Q: What does DFT (PBEsol) give for BeZnGe2N4 [I-4] (at 3 GPa) (remark: without LO-TO splitting)?
A: The highest zone-center phonon is 759 cm-1.

Q: What does DFT (PBEsol) give for CoMn [No. 221]?
A: The volume is 11.1 Å³/atom.

Task: estimate the hybrid DFT (HSE06) result for Be2CdZnSe2S2 [C2].
Answer: transverse speed of sound in a polycrystal 2.868 km/s and elastic Debye temperature 353.2 K

Task: estimate the DFT (LDA) result for Ti2Ru3IrAl2 [No. 123].
Answer: volume 13.4 Å³/atom

Q: What does DFT (PBEsol) give for ordered Sc0.5Al0.5N [No. 115] (+2% biaxial strain parallel to (001))?
A: The volume is 12.5 Å³/atom.

Task: estimate the DFT (PBEsol) result for ordered In0.2Ga0.6Al0.2N [No. 160] (+1.6% biaxial strain parallel to (0001)).
Answer: lowest optical phonon at the zone centre (negative if imaginary) 68.30 cm⁻¹

Q: What does PET-OMat-S (machine-learned potential) give for AuCrSe2 [No. 160] (remark: without LO-TO splitting)?
A: The highest zone-center phonon is 258 cm-1.

Task: estimate the DFT (r2SCAN) result for CsNbI6 [No. 166] (remark: without LO-TO splitting).
Answer: highest zone-center phonon 180 cm-1

Task: estimate the hybrid DFT (HSE06) result for Ca2LaNbO6 [No. 12].
Answer: theoretical smallest direct gap 4.691 eV

Q: What does SevenNet-l3i5 (machine-learned potential) give for TiCu2Sn [No. 123]?
A: The volume is 15.9 Å³/atom.

Task: estimate the DFT (PBEsol) result for SnPb4SeTe4 [No. 12].
Answer: theoretical smallest direct gap 0.336 eV

Q: What does DFT (r2SCAN) give for Ca5B3O9F [Cm] (+1.5% uniaxial strain along [010], other dimensions held)?
A: The static dielectric constant is 10.7.

Q: What does HSE12s+SOC give for Au3CuAg2 [No. 12]?
A: The volume is 16.7 Å³/atom.

Q: What does DFT (PBEsol) give for AgCu5 [No. 155]?
A: The formation energy is 0.08 eV/atom.

Experiment gives ZnO (P63mc) a highest zone-centre phonon of 552 cm⁻¹ (the silent B1 mode, at 10 K, by inelastic neutron scattering, on a single crystal).
Task: estimate the DFT (r2SCAN) result for zinc monoxide (ZnO) [No. 156] (remark: without LO-TO splitting).
Answer: highest zone-center phonon 560 cm-1

Task: estimate the DFT (PBEsol) result for W2MoSi [No. 40] (remark: without LO-TO splitting).
Answer: highest zone-center phonon 334 cm-1